* BaCr2As2 in I4/mmm: RPBE density of states within about 0.2 eV of the Fermi energy 0.796 states/eV per atom, largest atomic spin magnetic moment 2.677 μB; vs measured: ordered moment = 1.88 μB (ThCr2Si2 type tetragonal, for Cr, 2 K, powder neutron diffraction)
* Nb2Se5 in I4/mmm, pressure: 3 GPa: RPBE density of states within about 0.2 eV of the Fermi energy 0.505 states/eV per atom
* YCl3 (yttrium(III) chloride), two-dimensional crystal: GGA-PBE ionisation energy 8.39 eV
* Ga4AlP2As3 in R3m, -2.25% biaxial strain in the (0001) plane, other dimensions held: rSCAN theoretical smallest valence-to-conduction band gap at the same k-point 1.619 eV
* rock-salt hafnium mononitride in Fm-3m: GGA-PBE (remark: without LO-TO splitting) highest-frequency Γ mode without LO–TO splitting 473 cm^-1
* Cr3Si-type V3Ni: GGA-PBE density of states within about 0.2 eV of the Fermi energy 1.363 states/eV per atom
* MgCrO2 in R-3m: LDA (remark: not the ground state) net spin moment 0.52 Bohr magnetons per atom
* Ti3Ta2Al11 in P4mm, +2.4% uniaxial strain along [100]: PET-OMAD-S (machine-learned potential) V/N 15.8 Å^3/atom
* Hf3ZrO8 in Amm2: PET-OMAD-S (machine-learned potential) V/N 10.9 Å^3/atom
* HfGeN2 in P4/mmm: GGA-PBE θD^el 428.3 K
* GeSi5N8 in I-4, (110) plane strained biaxially by +1%: GGA-PBE average in-plane stress (σxx + σyy)/2 (tensile > 0) 5.040 GPa
* CoPdZnIn in F-43m, at 4 GPa: r2SCAN+rVV10 net spin moment 0.47 Bohr magnetons per atom
* InAlAsSb in Pm, same cell size and shape as InGaAsSb: r²SCAN (remark: doubtful: the gap is so narrow that the bands may be crossed or inverted) theoretical smallest valence-to-conduction band gap at the same k-point 0.102 eV
* SrMg2In in P4/mmm: PET-MAD-S 1.6 (machine-learned potential) (remark: doubtful: it relaxed to a cell whose proportions differ from the given one's by over 8%) E_form -0.12 eV/atom
* Pd2CoPtGe4 in Pm: optB88-vdW V/N 16.0 Å^3/atom
* Al4HfZrC5 in R3m: SevenNet-0 (machine-learned potential) E_form -0.44 eV/atom